Computed values

A Cl dopant on a S site (Cl_S) in Y2SiS (I41/amd, No. 141) (25% Cl-doped) was studied in HSE06 hybrid DFT, where its density of electronic states g(E) within roughly 0.4 eV on either side of the Fermi level equals 0.147 states/eV per atom.

In2Te (P-3m1) was studied in WC, where its density of electronic states g(E) within roughly 0.4 eV on either side of the Fermi level equals 0.313 states/eV per atom.

As measured, Bi2Se2Te (alloy, R-3m) has a band gap of 0.25 eV (ARPES at 10-80 K). Bi2Se2Te (R3m) was studied in HLE17, where its calculated E_gap equals 0.86 eV.

An I dopant on a Se site (I_Se) (site 3 of 6) in HfPt4S4Se6 (Cm, No. 8) (1/12 substitution) was studied in HSE06+D3(BJ), where its calculated maximum gap around the Fermi energy equals 0.236 eV and its calculated electronic gap between occupied and empty levels equals 0.000 eV.

Within r2SCAN meta-GGA, neutral Sb on the As site (Sb_As) in Y8SbAs3Te4 (R-3m, No. 166) (32-atom simulation cell, with respect to the elemental phases) is found to have a defect formation energy of 1.05 eV.

A Ga dopant on a Ta site (Ga_Ta) in anti-CdI2-type Ta2C (1/18 substitution) was studied in HSE06 hybrid DFT, where its density of electronic states g(E) within roughly 0.4 eV on either side of the Fermi level equals 0.195 states/eV per atom.

A (11-20)-oriented surface of CoPt2Ni2 (R3m, No. 160) (thickness t = 5.3 Å) was studied in GGA-PBEsol, where its surface energy equals 2.33 J/m2.

A neutral Sc vacancy in Sc3SnO (Pm-3m) (35-atom cell) was studied in GGA-PBEsol, where its density of electronic states g(E) within roughly 0.4 eV on either side of the Fermi level equals 0.895 states/eV per atom.